Computed values

compound, space group, case, method, remark, result, measured
Co1 Ir4, I4/m, (100) surface, r²SCAN, -, workfunction 5.0 eV, -
Hg7Cd8WSe8S8, P1, -, r2SCAN+rVV10, -, crystallographic density Dx 6.51 g/cc; decomposition energy (negative if stable) 170 meV atom⁻¹; cohesive energy per atom 2.60 eV/atom; density of states at the Fermi level 0.10 per eV per atom, -
Al1 Fe1 Tb1, Amm2, -, r²SCAN, -, bulk modulus 81 GPa, -
MgGa2Se4, I-4, neutral Se vacancy, r²SCAN, -, net moment change per monovacancy (ΔM_vac) 0.00 μB, -
Li1 O6 Sb1 Te1, R3, -, r²SCAN, -, heat of formation -1.4 eV/atom, -
Ni15 Sb4 Zr1, P4/mmm, -, r²SCAN, -, cell volume per atom 13 Å3/atom, -
orthorhombic MnCoSi, Pnma, -, r²SCAN, -, shear modulus G 93 GPa; tensile modulus 236 GPa, -
Tl3LaO6, Ia-3, -, r²SCAN, -, cell volume per atom 16 Å3/atom, -
Bi14 O24 S1, Cm, -, r²SCAN, -, cell volume per atom 17 Å3/atom, -
Fe2(C2H10N2)(SO4)2F2·2H2O, P-1, -, r2SCAN+rVV10, -, calculated E_gap 1.4 eV, -
In7Te10, R32, interstitial F, "the study of a defect (r2SCAN+rVV10, against HSE06's band edges)", -, ΔHf of the defect at EF = E_VBM + Eg/2 in its most favorable growth limit 0.56 eV; interstitial formation energy at mid-gap (elemental reference) -3.00 eV, -
Th2S3-type Ti2O3, -, -, r2SCAN+rVV10, -, cell volume per atom 9 Å3/atom, Ti2O3 (R-3c): volume 10.44 Å³/atom (diffraction)
chalcopyrite CaGeN2, -, -, "a learned potential, harmonic, on a structure that the potential relaxed and DFT didn't", -, "MLIP-predicted lowest ω_opt(Γ) (< 0 if imaginary) 144 cm-1; highest zone-centre mode wavenumber from an ML force field neglecting LO/TO splitting 802 cm-1; lowest phonon frequency at cell-doubling wavevectors from a machine-learning potential (negative if imaginary) -45 cm-1; wavenumber of the largest imaginary mode from a machine-learned force field (written as negative, 0 if absent) -45 cm-1; maximum phonon frequency (machine-learning potential) 869 cm-1", -
B1 Hf3 N3 Zr1, Pm-3m, (100) surface, r²SCAN, -, surface energy per unit area 1.7 J m⁻², -
Ga2 Nb3, P4/mbm, isolated Na impurity, r²SCAN, -, Na solution enthalpy 2.20 eV; solution energy of Na at the solubility limit 2.25 eV; change in crystal volume on incorporating a single sodium impurity 5.0 Å3; binding energy of the sodium–vacancy complex 0.59 eV, -
Lu8CuGe3O20, P1, -, r²SCAN, -, cell volume per atom 13 Å3/atom, -
Mg2 Ni1 O3, C2/m, -, r2SCAN+U, -, calculated E_gap 4.1 eV, -
Ru2 Sn1, Pnma, -, r²SCAN, -, shear modulus G 84 GPa; tensile modulus 223 GPa, -
Ni4PdPt3, P4/mmm, -, r²SCAN, -, heat of formation -0.1 eV/atom, -
Al24 B7 N32 Ru1, P1, -, r²SCAN, the magnetic order is undecided, site magnetic moment (max.) 0.59 μB; net magnetization 0.02 T; ferromagnetic stabilization energy relative to the lowest competing magnetic order 0.0 meV per magnetic atom, -
Co8 Mn1, I4/mmm, -, r²SCAN, -, elongation of the equilibrium crystal shape 1.057; Wulff shape flatness 1; dominant facet family's share of the equilibrium crystal shape (ECS) area 33 %; area-weighted mean surface energy from the Wulff construction 2.45 J m⁻²; formation energy at a particle size of 5 nm 0.207 eV/atom; particle sphericity from the Wulff construction 0.96, -
beta-HfNCl, -, -, HSE, -, calculated direct gap Eg^dir 3.64 eV; calculated Eg^SOC 3.19 eV, "smallest direct gap 4.0 eV (powder, optical spectroscopy), band gap 3.5 eV (β, indirect, approximate)"
Ni1 Rh1 Y3, P2_1/m, "(100) surface, NM calculation", r²SCAN, -, surface energy per unit area 1.0 J m⁻², -
RbInTe, Cmcm, neutral In vacancy, r2SCAN+rVV10, -, net moment change per monovacancy (ΔM_vac) 0.00 μB, -